{"compound": "Hg3SnZnTe5", "space_group": "R3m", "method": "MS0", "calculated VBM–CBM gap [eV]": 0.00}
{"compound": "C18H10Br2O2S2", "space_group": "P2_1/c", "method": "r2SCAN+D3(BJ)", "heat of formation [eV/atom]": -0.13}
{"compound": "RbZn2I5", "space_group": "C2", "method": "r²SCAN", "heat of formation [eV/atom]": -1.11}
{"compound": "Fe3TlGe2", "space_group": "P6/mmm", "method": "DFT-LDA", "remark": "not the ground state", "calculated VBM–CBM gap [eV]": 0.00}
{"compound": "Sr3SnS", "space_group": "Pm-3m", "method": "r²SCAN", "mean atomic volume [Å³ per atom]": 35.9}
{"compound": "Ba5TaSb3O15", "space_group": "P3m1", "system": "at the lattice parameters of Sr5TaSb3O15", "method": "GGA-PBEsol", "remark": "doubtful", "m_h* (harmonic average over directions) [mₑ]": 1.601}
{"compound": "WHfSi3C5", "space_group": "P3m1", "method": "HSE", "remark": "doubtful: it includes the strain energy of another functional's geometry", "heat of formation [eV/atom]": 0.12}
{"compound": "indium arsenide", "space_group": "P6_3/mmc", "method": "GFN1-xTB (tight binding)", "remark": "doubtful: it relaxed to a cell whose proportions differ from the given one's by over 8%", "mean atomic volume [Å³ per atom]": 19.2, "measured": "InAs (F-43m): volume 27.79 Å³/atom (diffraction)"}